Q: What does HSE06 hybrid DFT give for NaBC in P63/mmc?
A: The computed band gap Eg is 1.69 eV.

Task: estimate the r2SCAN meta-GGA result for CaCuNiGa2 in I-4m2.
Answer: computed band gap Eg 0.00 eV

Task: estimate the HSE06 hybrid DFT result for Cs2SrCaH6 in Fm-3m.
Answer: computed smallest direct gap 4.093 eV

Task: estimate the GGA-PBEsol result for HgZn3S3Se in R3m.
Answer: Debye temperature from elastic wave velocities 262.7 K

Q: What does MACE-MPA-0 (machine-learned potential) give for AuCu5Sn2 in Amm2?
A: The bulk modulus K is 99 GPa.

Task: estimate the HSE06 hybrid DFT result for SrZn2 in P6/mmm.
Answer: DOS near EF (about ±0.2 eV) 0.613 states/eV per atom and average vF 6.703 10⁵ m/s

Q: What does GGA-PBEsol give for NaInI4 in I-4 (remark: doubtful: it relaxed to a cell whose proportions differ from the given one's by over 8%)?
A: The elastic constant C44 is 1.62 GPa.

Task: estimate the SG4 result for GaO in Imm2 (remark: without LO-TO splitting).
Answer: maximum zone-center phonon frequency (no LO-TO splitting) 615 1/cm

Q: What does r2SCAN meta-GGA give for SnPAsO6 in P312 (at the lattice parameters of SnVAsO6) (remark: without LO-TO splitting)?
A: The maximum zone-center phonon frequency (no LO-TO splitting) is 843 1/cm.

Q: What does r2SCAN meta-GGA give for Y3SbTe2 in P-3m1 (on the lattice of In3SbTe2)?
A: The DOS near EF (about ±0.2 eV) is 0.479 states/eV per atom, the Drude plasma energy ħω_p averaged over directions is 4.852 eV, the in-plane Drude plasma frequency is 4.891 eV, the intraband plasma energy for polarisation parallel to the c axis is 4.772 eV, the direction-averaged ρλ is 16.09 10⁻¹⁶ Ω m² and the in-plane ρλ product is 15.83 10⁻¹⁶ Ω m².

Q: What does GLLB-SC give for SrCa2Sb2 in P-3m1?
A: The hole effective mass (harmonic mean over directions) is 0.497 m0.

Task: estimate the HISS result for Sc4As3S in Cmmm.
Answer: DOS near EF (about ±0.4 eV) 0.200 states/eV per atom

Task: estimate the DSH+SOC result for Bi2S2BrI in Pmm2.
Answer: computed smallest direct gap 1.641 eV

Task: estimate the r2SCAN meta-GGA result for LaYAgAl in P4mm.
Answer: cell volume per atom 25.6 Å³ per atom

Experimentally, ZnTe (P63mc) at ambient pressure has a volume of 27.59 Å³/atom (diffraction).
Task: estimate the MACE-MPA-0 (machine-learned potential) result for hexagonal ZnTe in P6_3mc (at 2 GPa).
Answer: cell volume per atom 28.8 Å³ per atom

Task: estimate the r2SCAN meta-GGA result for MgZn5O6 in P-3m1 (at 6 GPa).
Answer: computed band gap Eg 2.12 eV